HSE06 run on ScRu3Sn2 in P-3m1 (remark: doubtful) finished: density of states within about 0.4 eV of the Fermi level = 0.285 states/eV per atom
HSE06 run on WFe2Ni in I-4m2, (100) surface, 5.4 Å film finished: computed band gap = 0.0 eV
PBEsol+DMFT run on FeIr3 in Pm-3m, cobalt atom occupying an iron lattice site, sublattice concentration 1/8 finished: largest lasting moment of a d shell in the paramagnet = 1.147 μB, largest instantaneous moment of a d shell = 2.179 μB
r2SCAN+SOC run on Au2AgIn in I-4m2, (100) surface plane, 10.2 Å slab finished: work function = 4.5 eV
HSE06 run on YZrMo4 in F-43m, neutral yttrium-on-zirconium antisite defect, 24-atom supercell, elemental reference states (remark: doubtful: it includes the strain energy of another functional's geometry) finished: defect formation energy = 0.9 eV
HSE12s run on Y2Ni2Ga in Immm, (100) surface plane, 6.2 Å slab (remark: doubtful: it includes the strain energy of another functional's geometry) finished: surface energy = 1.4 J/m²
LDA run on RbNaZnS2 in C2/c, copper atom occupying a zinc lattice site, sublattice concentration 1/6 (remark: doubtful: it includes the strain energy of another functional's geometry) finished: substitution energy = 1.8 eV
PET-OMat-S+D3(BJ) (machine-learned potential) run on Y3Sc2InN6 in Cm, titanium atom occupying an yttrium lattice site (site 2 of 3), sublattice concentration 1/6 finished: substitution energy = 0.6 eV
HSE06 run on Hf2Ge in I4/mcm, potassium atom occupying a hafnium lattice site, sublattice concentration 1/16 finished: substitution energy = 5.7 eV
BEEF-vdW run on CdF2 in P4_2/mnm, (110) surface plane, 14.5 Å slab finished: computed band gap = 2.7 eV [lab value: bulk CdF2 (Fm-3m): band gap = 7.8 eV (an indirect gap, at an unstated temperature)]
LDA run on Pt2PdNi5 in R3m finished: density of states within about 0.4 eV of the Fermi level = 1.521 states/eV per atom, spin polarisation near the Fermi level = -57.06 %, largest spin moment on one atom = 0.742 μB
r²SCAN run on CdHg2Te3 in I-4m2, Au substituting for Hg, 1 in 10 finished: computed gap between filled and empty levels = 0.000 eV
WC run on Fe6CoNi3 in P4mm (remark: doubtful: it includes the strain energy of another functional's geometry) finished: energy of formation = 0.0 eV per atom
MACE-MPA-0 (machine-learned potential) run on Zr8CO3 in C2/m, neutral Zr vacancy (site 3 of 3), 36-atom cell, from the pure elements finished: defect formation energy = 2.9 eV
PBEsol run on Ca2NiCu in R3m finished: volume = 25 Å³ per atom
r²SCAN run on GaBPSb in P3m1, neutral Sb vacancy, 36-atom cell finished: net spin moment of the cell = 1 μB, largest spin moment on one atom = 0.151 μB
PBEsol run on Nb2ZnAl3 in P6_3/mmc, (10-10) surface plane, 13.3 Å slab finished: work function = 4.2 eV
HISS run on ZnBi2F12, sheet finished: computed gap between filled and empty levels = 5.236 eV
PBEsol run on double perovskite Sr2NiWO6 in I4/m, zinc atom occupying a nickel lattice site, sublattice concentration 1/4 finished: net spin moment of the cell = 5.998 μB, largest spin moment on one atom = 1.568 μB
PBEsol run on BaAu2SnS4 in I222 finished: transverse speed of sound in a polycrystal = 1.281 km/s, elastic Debye temperature = 146.0 K
PBEsol run on Ta3MoN2 in P3m1 finished: density of states within about 0.4 eV of the Fermi level = 0.500 states/eV per atom
r²SCAN run on Hf5ZrCO2 in Cm finished: density = 12.10 g/cm³, mean distance to the nearest neighbour = 2.251 Å, lattice constant a = 5.605 Å, lattice constant b = 9.753 Å, lattice constant c = 5.160 Å, β of the conventional cell = 90.22 °
PET-OMat-S (machine-learned potential) run on Pt10CdSbSi2 in I4/mmm finished: shear modulus (Hill average) = 55.28 GPa, Young's modulus (Hill average) = 151.1 GPa, highest zone-centre vibration of the computed cell = 353.2 cm⁻¹, energy of mixing from Pt5CdSi and Pt5SbSi in the P4/mmm structure = -23.42 meV/atom, Poisson's ratio (Hill average) = 0.366, longitudinal speed of sound in a polycrystal = 4.008 km/s
LDA run on Sr6ZrO8 in Fm-3m finished: computed band gap = 3.7 eV
r2SCAN+rVV10+SOC run on CuSi2P3 in Cc, germanium atom occupying a phosphorus lattice site (site 3 of 3), sublattice concentration 1/18 finished: computed widest gap near the Fermi level = 0.450 eV, computed gap between filled and empty levels = 0.000 eV
PET-OMat-S (machine-learned potential) run on IrNiSi in P4/nmm finished: energy of formation = -0.5 eV per atom
HISS run on La2MnPt3As4 in P-4m2 (remark: not the ground state) finished: density of states within about 0.4 eV of the Fermi level = 0.214 states/eV per atom, spin polarisation near the Fermi level = 8.19 %, largest spin moment on one atom = 4.396 μB
LDA run on Ag3NO3Se in R3c, bismuth atom occupying a selenium lattice site, sublattice concentration 1/4 (remark: doubtful: it includes the strain energy of another functional's geometry) finished: substitution energy = 1.0 eV
r²SCAN run on CdSn2Te3 in I4/mmm, neutral Sn vacancy, 30-atom cell, from the pure elements finished: defect formation energy = 0.2 eV
HSE06 run on ScZrRuIr in F-43m, (110) surface plane, 4.5 Å slab finished: computed band gap = 0.0 eV
PET-MAD-S 1.6 (machine-learned potential) run on TiVSn in I4/mmm finished: volume = 18 Å³ per atom
HISS+SOC run on BaTlAs in P3m1, (11-20) surface plane, 6.9 Å slab finished: electron affinity = 2.6 eV